| formula | space group | case | method | remark | result | measured |
|---|---|---|---|---|---|---|
| Nb19Ge5 (niobium germanide) | P2/m | (012) face | DFT-r2SCAN | - | surface formation energy 2.21 J/m2 | - |
| Ta4Be2C5 (tantalum beryllium carbide) | P-3m1 | start: r²SCAN | G₀W₀@r2SCAN | - | hot-electron lifetime at 2 eV (G0W0) 10.9 fs; electron IMFP at 2 eV (G0W0) 5.7 nm; G0W0 quasiparticle lifetime of holes 2 eV below the Fermi level 14.7 fs; G0W0 hole inelastic mean free path at 2 eV 7.9 nm; electron IMFP at 5 eV (G0W0) 1.5 nm | - |
| Hf2V2O9 (hafnium vanadium oxide) | C2/m | - | r2SCAN+U | - | G 52 GPa; E-modulus 136 GPa | - |
| Y2Zr3Ru2 | C2/c | - | DFT-r2SCAN | - | bulk modulus B0 88 GPa | - |
| ordered Mg0.25Cd0.75SiAs2(100) slab | P1 | - | DFT-r2SCAN | - | surface formation energy 0.58 J/m2 | - |
| Cu2Pd2O3 (copper palladium oxide) | I41/amd | - | r2SCAN+U | - | bulk modulus B0 145 GPa | - |
| ordered Na0.5Li0.5MoO2 | C2/m | - | DFT-HSE06 | - | volume 9.8 Å³/atom | - |
| YWB4 (yttrium tungsten boride) | Pbam | - | DFT-r2SCAN | - | computed band gap 0.29 eV | - |
| Sc2BiS | R-3m | (10-14) surface | DFT-r2SCAN | - | surface formation energy 0.45 J/m2 | - |
| BaSe2 | P63/mmc | - | optB86b-vdW | - | E_f -1.25 eV per atom | - |
| Si13F42 | Pm | - | an independent-particle absorption spectrum (r2SCAN, shifted to HSE06's gap) | - | computed absorption onset relative to the band gap 0.00 eV; Δn at 589 nm 0.204; n at 589 nm 1.37 | - |
| Ti2SnO6 (titanium tin oxide) | P321 | (11-21) face | DFT-r2SCAN | - | surface formation energy 1.13 J/m2 | - |
| 2H-AuAlO2 | P63/mmc | carriers: holes | full matrix elements in PBEsol, on HSE06's bands | - | hole mobility μh (full matrix elements) 71 cm2/V·s | - |
| ordered Hf0.5Ti0.5O2 | I41/a | - | DFT-r2SCAN | - | E_f -3.54 eV per atom | HfTiO4 (orthorhombic alpha-PbO2 type, disordered, Pbcn): formation enthalpy = -2034 kJ/mol (powder, 298 K, oxide-melt solution calorimetry with tabulated oxide enthalpies) |
| MgPtO3 (magnesium platinum oxide) | C2/m | (111) face | DFT-r2SCAN | - | surface formation energy 1.39 J/m2 | - |
| Co3SnGe2 (cobalt tin germanide) | P6/mmm | - | a learned potential, harmonic, on a structure that the potential relaxed and DFT didn't | - | lowest zone-center optical phonon frequency (MLIP, imaginary shown as negative) 97 cm⁻¹; MLIP highest zone-center phonon frequency without the non-analytical correction 327 cm⁻¹; lowest cell-doubling zone-boundary phonon frequency (MLIP, imaginary modes shown as negative) 78 cm⁻¹; MLIP minimum phonon frequency ω_min (negative if imaginary, otherwise 0) 0 cm⁻¹; maximum phonon frequency (machine-learning potential) 359 cm⁻¹; average phonon frequency from a machine-learning interatomic potential 189 cm⁻¹ | - |
| Na2PbNiO4 (sodium lead nickel oxide) | C2/c | - | r2SCAN+U | - | volumetric mass density 6.62 g/cm3; energy above the lowest-energy combination of other phases 47 meV atom⁻¹ | - |
| Sn(NH3)IF | P1 | - | rev-vdW-DF2 | - | net magnetic moment μ 0.00 μB/atom | - |
| ordered TlAgHg0.5Zn1.5As2Se6 | C2 | temperature: 300 | Boltzmann equation in the hybrid HSE06 | - | HSE06-BTE ⟨κl⟩ at 300 K 0.25 W m-1 K-1; lattice thermal conductivity along the least conductive direction at 300 K (BTE, HSE06) 0.24 W m-1 K-1; κL anisotropy (max/min) at 300 K from the HSE06 phonon BTE 1.06; mean frequency-normalised phonon linewidth at 300 K from HSE06 Boltzmann transport 6.57 %; relative coherence contribution to the lattice thermal conductivity at 300 K (BTE, HSE06) 62.85 % | - |
| chalcopyrite CdSnP2 | I-42d | - | DFT-HSE06 | - | computed band gap 1.17 eV | band gap = 1.17 eV |
| TaWB2 | Amm2 | - | Meep, on r2SCAN | - | image contrast of the mask's dense lines 95.3 %; mask-induced best-focus difference between two pitches 5.1 nm | - |
| ordered CuBTe0.25Se1.75 | P1 | - | DFT-HSE06 | - | E_f -0.19 eV per atom | - |
| YAl intermetallic | Cmcm | - | DFT-r2SCAN | the magnetic order is undecided | net magnetic moment μ 0.20 μB/atom | - |
| Hf2IrAl3 intermetallic | R-3m | (10-11) face | DFT-r2SCAN | - | surface formation energy 1.96 J/m2 | - |